[GGA-PBEsol] MnAu2 in I4/mmm: D(E) averaged from about 0.2 eV below to about 0.2 eV above EF = 0.312 states/eV per atom, ⟨vF⟩ = 8.005 10⁵ m/s, spin polarization ratio near the Fermi energy = -1.38 %, largest single-site spin moment (m_max) = 3.787 Bohr magnetons, orientationally averaged unscreened plasma frequency = 6.442 eV, in-plane Drude plasma frequency = 6.561 eV [measured: ordered moment 3.6 μB (powder, for Mn, 0 K, neutron diffraction)]
[PET-OMat-S+D3(BJ) (machine-learned potential)] In3P2As in Pmm2, -1% biaxial strain in the (001) plane: V/N = 26 A^3/atom
[MACE-MPA-0+D3(BJ) (machine-learned potential)] cubic Ag2O, +0.8% (110) biaxial strain: lowest optical-branch frequency at the BZ center (negative for an imaginary mode) = 25.46 cm^-1
[GGA-PBEsol] IrNi3 in Pmm2: V/N = 12 A^3/atom
[GGA-PBE] PrMnCo in Ima2: largest single-site spin moment (m_max) = 2.541 Bohr magnetons
[r²SCAN] wurtzite AlP, -1% (0001) biaxial strain: lowest optical-branch frequency at the BZ center (negative for an imaginary mode) = 112.7 cm^-1
[GGA-PBE] Pt4PdNi3Si8 in Pm: D(E) averaged from about 0.4 eV below to about 0.4 eV above EF = 0.255 states/eV per atom
[PET-OMAD-S (machine-learned potential)] As2Nb3Sb2Ta in Cm: V/N = 19 A^3/atom
[PET-OMAD-S (machine-learned potential)] PbSnSTe in R3m: enthalpy of formation = -0.4 eV/atom
[r²SCAN] L12 AgPt3 in Pm-3m, -4.5% uniaxial strain along [001]: crystallographic density Dx = 18.45 g/cm^3, mean nearest-neighbor separation = 2.777 angstrom, smallest first-neighbour distance of silver = 2.777 angstrom, distance from silver to the furthest atom in its first coordination sphere = 2.868 angstrom, average strain perpendicular to the loading direction = 2.094 %
[PBEsol+D3(BJ)] Ba2O5Sb2 in P2_1/c: computed bandgap = 1.7 eV
[r2SCAN+rVV10] P2Ru in Pnnm, lattice parameters set to RuAs2 values: Voigt–Reuss–Hill shear modulus = 111.2 GPa, VRH Young's modulus = 239.1 GPa, Poisson's ratio νH in the Hill approximation = 0.075, polycrystalline longitudinal sound velocity = 6.704 km/s, transverse sound velocity vt of the polycrystalline aggregate = 4.544 km/s
[HSE06@PBE] NbO5Ta in Pm, at p = 4 GPa: computed Eg (direct) = 4.853 eV
[PET-OMat-S (machine-learned potential)] In5P4Sb in R3m, +2% (11-20) biaxial strain: E_strain = 7.203 meV atom⁻¹, average in-plane stress (tensile positive) = 1.963 GPa
[r2SCAN+D4] Al2AsP in R3m: V/N = 21 A^3/atom
[GGA-PBEsol] In2GaAl2P5 in Cm: smallest first-neighbour distance of indium = 2.514 angstrom, distance from indium to the furthest atom in its first coordination sphere = 2.539 angstrom